First-principles data

SnSi3 (P3m1), on the lattice of GeSi3; TASK; calculated band gap: 0.00 eV
Ti5S2Se6Te2 (P3m1), +2% biaxial strain in the (0001) plane; HSE06; calculated band gap: 0.00 eV
O₃Te (Pnna); DD-RSH-CAM; calculated band gap: 4.84 eV [measured: O3Te (R-3c): band gap 3.1 eV (reanalysis of a published diffuse reflectance spectrum)]
GaPt₂Zr (P6₃/mmc); HSE06; calculated band gap: 0.00 eV
CrF₆Y (R3̄), at the lattice parameters of BiCrF₆; r2SCAN+rVV10; calculated band gap: 3.54 eV
MgO₂Zn (P4/mmm); HSE06; calculated band gap: 3.32 eV [measured: Mg0.5Zn0.5O (alloy): band gap 4.5 eV (film)]
Ti3Mo2 (I4/mmm); HSE06; calculated band gap: 0.00 eV
LiTe₂Y (P4/mmm); TPSS; calculated band gap: 0.00 eV
AlGa₃N₄ (I4̄2m); optB86b-vdW; calculated band gap: 2.34 eV [measured: Al0.25Ga0.75N (alloy, amorphous): optical gap 4.1 eV (film, from transmission cutoff near 300 nm, UV-visible transmission)]
stannite Cu2ZnSiTe4 (I-42m), +2.4% biaxial strain in the (100) plane; r²SCAN; calculated band gap: 0.38 eV [measured: unstrained Cu2ZnSiTe4 (tetragonal, I-42m): band gap 1.47 eV]
AsB₂P (P4̄m2), uniaxial strain ε = -2.4% along [100]; DSH; calculated band gap: 1.51 eV
luzonite-type As₄Ga₃In; r²SCAN; calculated band gap: 0.54 eV [measured: In0.25Ga0.75As (alloy, F-43m): band gap 1.18 eV (film, strained on GaAs, optical measurement)]
hexagonal NbSi₂; HSE06; calculated band gap: 0.00 eV [measured: band gap 0 eV (a metal, no gap)]
AgPd₂Zn₆ (P6̄2m); rev-vdW-DF2; calculated band gap: 0.00 eV
Cl₂K (I4/mmm), at the lattice parameters of RbCl₂; HSE06; calculated band gap: 4.46 eV
AuCs₃K₂Sb₂ (R3̄m), biaxially strained by +1.2% in the (0001) plane; RS-DDH; calculated band gap: 1.76 eV
AsNbRu (F4̄3m), at the lattice parameters of NbRuSb; HSE06; calculated band gap: 1.17 eV
chalcopyrite CuGaSe2 (I-42d); r2SCANh; calculated band gap: 1.21 eV [measured: band gap 1.7 eV (chalcopyrite, 298 K)]
chalcopyrite As₂SiZn (I4̄2d); HSE06; calculated band gap: 1.80 eV [measured: band gap 1.74 eV (chalcopyrite, 298 K, pseudodirect)]
BiInS3 (R-3); rev-vdW-DF2; calculated band gap: 1.12 eV [measured: BiInS3 (Pnma): band gap 1.3 eV (film, 500 nm, optical absorption)]
LiH4WNS4 (I-4); optPBE-vdW; calculated band gap: 1.89 eV
Cd₂SSe₃Sn₂ (Pmm2), at the lattice parameters of Pb₂Sn₂SSe₃; WC (remark: doubtful: the gap is so narrow that the bands may be crossed or inverted); calculated band gap: 0.08 eV
As₂In₅Sb₃ (Imm2), biaxially strained by -4.5% in the (001) plane; HISS; calculated band gap: 0.41 eV [measured: unstrained InAs0.4Sb0.6 (alloy, F-43m): optical gap 0.1 eV (298 K, approximate composition of gap minimum; may be raised by Moss-Burstein shift, optical absorption)]
Pt3Al (R-3m); HSE06; calculated band gap: 0.00 eV
AgAuBaF₆ (C2), +4.5% shear, axes [001] and [010]; r²SCAN; calculated band gap: 0.71 eV
AlGa₂InO₆ (R3̄), biaxially strained by +1.5% in the (0001) plane; DD-RSH-CAM; calculated band gap: 5.60 eV
Cu₂NbSi₄Ta (P4mm); LDA; calculated band gap: 0.00 eV
HfRu₂Si₂ (I4/mmm); PBEsol; calculated band gap: 0.00 eV
CsNa₂NbO₄ (I4̄2m), biaxially strained by -3% in the (001) plane; HISS; calculated band gap: 6.24 eV
Ruddlesden-Popper F₇K₃Zn₂, biaxially strained by +0.8% in the (100) plane; LDA+U; calculated band gap: 4.80 eV
H₆IrK₂Na (Fm3̄m); DSH; calculated band gap: 5.91 eV
Br₆IrLiRb₂ (P3̄m1), at the lattice parameters of Cs₂LiIrBr₆; DD-PBE0; calculated band gap: 4.48 eV